Simulation summary

| Compound | Space group | Case | expt. | Functional | Remark | Result |
|---|---|---|---|---|---|---|
| Si2N2O | Cmc21 | -1% uniaxial strain along [001] | - | DFT (PBEsol) | - | electron effective mass 0.46 m_e |
| β-Mg2P2O7 | - | - | - | r2SCAN meta-GGA | - | calculated minimum direct band gap 6.633 eV |
| ordered Ga0.875Al0.125P | P-4m2 | - | - | DFT (PBEsol) | - | calculated density 3.927 g/cm^3; mean NN distance 2.357 angstrom; unit cell dimension a 3.852 angstrom; lattice parameter c 21.74 angstrom; P-site bond length averaged over the 4 nearest neighbours 2.357 angstrom |
| In2Te5 | I4/m | - | In2Te5 (phase not stated): formation enthalpy -175.3 kJ/mol (298.15 K) | PET-OMAD-S (machine-learned potential) | - | formation energy per atom -0.2 eV per atom |
| CuInO2 | P4mm | at 6 GPa | - | DFT (PBEsol) | - | density of states within about 0.2 eV of the Fermi energy 0.277 states/eV per atom; average vF 5.913 10⁵ m/s |
| CoRhRuTa | Pmmm | +3% uniaxial strain parallel to [010] | - | DFT (PBEsol) | - | lowest zone-centre optic mode frequency (negative when imaginary) 123.9 cm^-1 |
| ordered PtSi0.5Ge0.5 | Pmc21 | - | - | DFT (PBEsol) | - | density of states within about 0.2 eV of the Fermi energy 0.232 states/eV per atom |
| NiCoNaF6 | P42nm | - | - | PBE+U | - | max. atomic spin moment ms 3.250 Bohr magnetons |
| MoVSe5 | I4mm | - | - | revTPSS | - | density of states within about 0.2 eV of the Fermi energy 0.654 states/eV per atom |
| cubic perovskite RbZnF3 | Pm-3m | +1% biaxial strain in the (110) plane | - | PBE+D3 | doubtful | hole effective mass (harmonic mean over directions) 1.206 m_e |
| YGe2SbTe5 | P3m1 | - | - | HSEsol | - | calculated minimum direct band gap 0.812 eV |
| MnB2 | P6/mmm | - | saturation moment per atom 0.0633 μB (AlB2 type) | DFT (PBEsol) | not the ground state | magnetic moment 0.6 μ_B/atom |
| Ti2AgInO6 | I-42m | - | - | DFT-LDA | - | electron effective mass 0.40 m_e |
| NbNa2NO6 | R32 | P = 10 GPa | - | DFT (PBE) | - | calculated Eg 1.3 eV |
| Ti4CN3 | C2/m | (010) biaxial strain, ε = +1% | - | DFT (PBE) | - | density of states within about 0.2 eV of the Fermi energy 0.386 states/eV per atom; ΔE vs. the undeformed cell 3.417 meV atom⁻¹; ⟨σ∥⟩ (tension positive) 5.614 GPa |
| NiBr2 | R-3m | - | ordered moment 2 μB (CdCl2 type, for Ni) | rev-vdW-DF2 | - | hole effective mass (harmonic mean over directions) 0.946 m_e; max. atomic spin moment ms 1.346 Bohr magnetons |
| Sn2Ag3Au3 | Pmm2 | - | - | rSCAN | - | density of states within about 0.2 eV of the Fermi energy 0.254 states/eV per atom |
| Mn3Ir | P63/mmc | +2.4% biaxial strain in the (10-10) plane | unstrained Mn3Ir (L12 (AuCu3 type), Pm-3m): density 11070 kg/m³ | DFT (PBE) | - | lattice parameter c 4.139 angstrom; calculated density 12.31 g/cm^3; mean NN distance 2.457 angstrom; minimum first-shell coordination distance d_min of Mn 2.421 angstrom; maximum distance from Mn to its first-shell neighbors 2.836 angstrom; lattice strain Δd/d0 of the (10-10) planes -1.699 % |
| InGaTe2 | P-6m2 | - | - | PBE+D3(BJ) | - | volume per atom 32 Å^3/atom |
| As | Im-3m | - | - | PBE+D3(BJ) | - | density of states within about 0.4 eV of the Fermi energy 0.523 states/eV per atom; energy relative to the Pm-3m phase 303.2 meV atom⁻¹ |
| Sr2NaSiI | P4mm | -2% uniaxial strain parallel to [001] | - | PET-OMat-S (machine-learned potential) | - | volume per atom 43 Å^3/atom |
| CsSnI2Br | P4/mmm | +1.6% biaxial strain in the (001) plane | - | DFT-LDA | - | lattice strain Δd/d0 of the (001) planes -0.393 % |
| ordered Cd0.375Zn0.625S | P3m1 | - | - | DFT (PBEsol) | - | volume per atom 21 Å^3/atom |
| Co2Si | P63/mmc | - | Co2Si (Pnma): volume 10.89 Å³/atom (diffraction) | DFT (PBEsol) | - | volume per atom 10 Å^3/atom |